DFT results

* Pb5C4Ge (R3m), at 3 GPa: DFT-LDA lattice constant a 3.752 Å, lattice constant c 48.06 Å, density 9.832 g/cm³, mean distance to the nearest neighbour 2.291 Å, shortest distance from C to its first shell of neighbours 2.228 Å, longest distance from C to its first shell of neighbours 2.290 Å
* rhombohedral cesium nickel titanium fluoride (Cs$_2$Ni$_3$TiF$_{12}$) (R$\bar{3}$m): PBE+U lattice constant a 7.374 Å, lattice constant c 18.63 Å
* tetragonal gadolinium samarium nickel boride (GdSmNi$_4$B$_4$) (P4/mmm): PBE+U lattice constant a 3.552 Å, lattice constant c 9.796 Å
* trigonal tungsten molybdenum nitride (WMoN$_2$) (P$\bar{3}$m1), -1.5% uniaxial strain along [1-100]: GGA-PBE lattice constant a 2.827 Å, lattice constant c 5.771 Å, density 12.67 g/cm³, mean distance to the nearest neighbour 2.180 Å, shortest distance from Mo to its first shell of neighbours 2.186 Å, longest distance from Mo to its first shell of neighbours 2.191 Å
* trigonal Ga$_4$PAs$_3$ (P3m1), at 1.5 GPa: GGA-PBE lattice constant a 3.978 Å, lattice constant c 13.11 Å, density 4.939 g/cm³, mean distance to the nearest neighbour 2.429 Å, shortest distance from Ga to its first shell of neighbours 2.382 Å, longest distance from Ga to its first shell of neighbours 2.478 Å
* cadmium zinc chloride (CdZnCl$_4$), freestanding sheet: GGA-PBE lattice constant a 3.742 Å, lattice constant b 6.524 Å, mean distance to the nearest neighbour 2.529 Å, height between the outermost atoms 2.853 Å, shortest distance from Cl to its first shell of neighbours 2.486 Å, longest distance from Cl to its first shell of neighbours 2.658 Å
* trigonal GeSiCSn (P3m1), -1.6% uniaxial strain along [11-20]: GGA-PBE lattice constant a 3.749 Å, lattice constant c 6.253 Å, density 5.104 g/cm³, mean distance to the nearest neighbour 2.114 Å, shortest distance from C to its first shell of neighbours 1.918 Å, longest distance from C to its first shell of neighbours 1.918 Å
* tetragonal intermetallic Ti$_2$Ta$_2$NbCo$_5$ (P4/mmm), -3% biaxial strain in the (110) plane: GGA-PBEsol lattice constant a 2.838 Å, lattice constant c 16.17 Å, density 10.80 g/cm³, mean distance to the nearest neighbour 2.483 Å, shortest distance from Co to its first shell of neighbours 2.380 Å, strain normal to the (110) plane 4.357 %
* rhombohedral intermetallic YFe$_3$ (R$\bar{3}$m), -0.8% biaxial strain in the (0001) plane: GGA-PBE lattice constant a 5.049 Å, lattice constant c 24.38 Å, density 7.119 g/cm³, mean distance to the nearest neighbour 2.572 Å, shortest distance from Fe to its first shell of neighbours 2.445 Å, longest distance from Fe to its first shell of neighbours 2.540 Å [experiment: unstrained YFe3 (PuNi3 type, R-3m): a = 5.133, c = 24.6 Å]
* AuAg3In4 (P3m1), +0.8% uniaxial strain along [0001]: GGA-PBEsol lattice constant a 3.201 Å, lattice constant c 18.27 Å, density 10.04 g/cm³, mean distance to the nearest neighbour 2.882 Å, shortest distance from In to its first shell of neighbours 2.874 Å, longest distance from In to its first shell of neighbours 3.254 Å
* Pr7Co2Ga3 (Cm): GGA-PBE lattice constant a 16.51 Å, lattice constant b 9.698 Å, lattice constant c 9.533 Å, β of the conventional cell 125.0 °
* tetragonal Ba$_2$VO$_3$F (P4/nmm): PBE+U lattice constant a 4.035 Å, lattice constant c 14.02 Å
* tetragonal cesium cadmium arsenide (Cs$_5$Cd$_2$As$_3$) (I4/mmm): r²SCAN lattice constant a 5.308 Å, lattice constant c 25.88 Å, density 5.074 g/cm³, mean distance to the nearest neighbour 3.378 Å
* wurtz-stannite AgCd$_2$GaS$_4$: r²SCAN lattice constant a 8.176 Å, lattice constant b 6.928 Å, lattice constant c 6.634 Å, density 4.689 g/cm³, mean distance to the nearest neighbour 2.380 Å [experiment: a = 8.139, b = 6.939, c = 6.601 Å (293 K, diffraction, on the paper's own axes), density = 4.726 g/cm³ (orthorhombic, X-ray density)]
* cubic praseodymium boride (PrB$_6$) (Pm$\bar{3}$m): GGA-PBEsol (remark: not the ground state) lattice constant a 4.100 Å, density 4.956 g/cm³, mean distance to the nearest neighbour 1.830 Å [experiment: a = 4.13 Å (cubic, X-ray diffraction), density = 4.84 g/cm³ (cubic, theoretical density)]
* cubic perovskite CsTlCl$_3$ (Fm$\bar{3}$m), +1.5% uniaxial strain along [111]: DFT-LDA lattice constant a 10.82 Å, density 4.660 g/cm³, mean distance to the nearest neighbour 2.845 Å, shortest distance from Cs to its first shell of neighbours 3.790 Å, longest distance from Cs to its first shell of neighbours 3.920 Å, mean transverse strain -0.697 %
* TiSn3S7Se (P3m1), -0.8% uniaxial strain along [1-100]: PBE+D3(BJ) lattice constant a 3.598 Å, lattice constant c 23.39 Å, density 4.459 g/cm³, mean distance to the nearest neighbour 2.536 Å, shortest distance from S to its first shell of neighbours 2.422 Å, longest distance from S to its first shell of neighbours 2.570 Å
* monoclinic W$_2$Mo$_2$Se$_7$Te (Pm): r2SCAN+D3(BJ) lattice constant a 5.762 Å, lattice constant b 3.331 Å, lattice constant c 13.22 Å, density 8.112 g/cm³, mean distance to the nearest neighbour 2.542 Å, β of the conventional cell 90.02 °
* Tl2MnCrF7 (Imma): PBE+U lattice constant a 7.914 Å, lattice constant b 11.00 Å, lattice constant c 8.461 Å
* MoReP2Cl2 (Cm), -1.5% biaxial strain in the (100) plane: PBE+D3(BJ) lattice constant a 12.62 Å, lattice constant b 3.103 Å, lattice constant c 5.320 Å, density 6.708 g/cm³, mean distance to the nearest neighbour 2.398 Å, shortest distance from Mo to its first shell of neighbours 2.401 Å
* trigonal tin germanide (SnGe$_5$) (P3m1): GGA-PBE lattice constant a 4.184 Å, lattice constant c 10.27 Å, density 5.138 g/cm³, mean distance to the nearest neighbour 2.525 Å, shortest distance from Ge to its first shell of neighbours 2.491 Å, longest distance from Ge to its first shell of neighbours 2.683 Å
* wurtzite CdSe (P63mc): DFT-LDA lattice constant a 4.253 Å, lattice constant c 6.951 Å, density 5.836 g/cm³, mean distance to the nearest neighbour 2.604 Å, shortest distance from Se to its first shell of neighbours 2.604 Å, longest distance from Se to its first shell of neighbours 2.609 Å [experiment: a = 4.299, c = 7.01 Å (wurtzite, 298 K), density = 5.74 g/cm³ (300 K)]
* orthorhombic intermetallic MnFe$_2$Co$_2$Ni$_7$ (Amm2), -2.4% biaxial strain in the (001) plane: GGA-PBEsol lattice constant a 3.454 Å, lattice constant b 4.785 Å, lattice constant c 14.95 Å, density 9.345 g/cm³, mean distance to the nearest neighbour 2.388 Å, shortest distance from Fe to its first shell of neighbours 2.393 Å
* Pd2Si (P63/mmc), at 3 GPa: GGA-PBE lattice constant a 4.185 Å, lattice constant c 5.627 Å, density 9.374 g/cm³, mean distance to the nearest neighbour 2.543 Å, mean distance from the Pd site to its first shell of neighbours 2.731 Å [experiment: Pd2Si (P-62m) at ambient pressure: density = 9.59 g/cm³]
* trigonal cesium aluminum molybdenum oxide (CsAlMo$_2$O$_8$) (P$\bar{3}$m1): GGA-PBEsol lattice constant a 5.580 Å, lattice constant c 7.974 Å, density 3.705 g/cm³, mean distance to the nearest neighbour 1.894 Å [experiment: a = 5.551, c = 8.037 Å (295 K)]
* MgPb2S2Se (Imm2), +1.5% biaxial strain in the (100) plane: GGA-PBE lattice constant a 4.007 Å, lattice constant b 6.053 Å, lattice constant c 12.70 Å, density 6.273 g/cm³, mean distance to the nearest neighbour 2.779 Å, shortest distance from Pb to its first shell of neighbours 2.883 Å
* rhombohedral chromium niobium nitride (CrNbN$_2$) (R$\bar{3}$m), at 10 GPa: GGA-PBEsol lattice constant a 3.013 Å, lattice constant c 13.95 Å, density 7.852 g/cm³, mean distance to the nearest neighbour 2.063 Å, shortest distance from Cr to its first shell of neighbours 2.032 Å, longest distance from Cr to its first shell of neighbours 2.032 Å
* trigonal Mg$_4$As$_2$O$_9$ (P$\bar{3}$), at 2 GPa: GGA-PBE lattice constant a 5.058 Å, lattice constant c 13.57 Å, density 4.319 g/cm³, mean distance to the nearest neighbour 1.891 Å, shortest distance from As to its first shell of neighbours 1.777 Å, longest distance from As to its first shell of neighbours 1.951 Å
* monoclinic Ga$_7$BAs$_8$ (Pm): r²SCAN lattice constant a 6.452 Å, lattice constant b 7.844 Å, lattice constant c 6.772 Å, density 5.321 g/cm³, mean distance to the nearest neighbour 2.333 Å, β of the conventional cell 90.02 °
* Sn5SSe4 (R-3m), +1% biaxial strain in the (0001) plane: GGA-PBEsol lattice constant a 4.220 Å, lattice constant c 50.56 Å, density 6.016 g/cm³, mean distance to the nearest neighbour 2.954 Å, shortest distance from Sn to its first shell of neighbours 2.898 Å, longest distance from Sn to its first shell of neighbours 2.980 Å
* M'-YTaO4 (P2/c), -0.8% biaxial strain in the (001) plane: GGA-PBE lattice constant a 5.107 Å, lattice constant b 5.495 Å, lattice constant c 5.363 Å, density 7.414 g/cm³, mean distance to the nearest neighbour 1.988 Å, shortest distance from Ta to its first shell of neighbours 1.882 Å [experiment: YTaO4 (M' monoclinic, P2/c): density = 7.55 g/cm³ (lightly doped phosphor); YTaO4 (P2/c): a = 5.11, c = 5.292 Å (XRD, on the paper's own axes)]
* trigonal Si$_2$GeSn (P3m1), -3% uniaxial strain along [11-20]: DFT-LDA lattice constant a 4.035 Å, lattice constant c 13.39 Å, density 4.442 g/cm³, mean distance to the nearest neighbour 2.413 Å, shortest distance from Ge to its first shell of neighbours 2.366 Å, longest distance from Ge to its first shell of neighbours 2.624 Å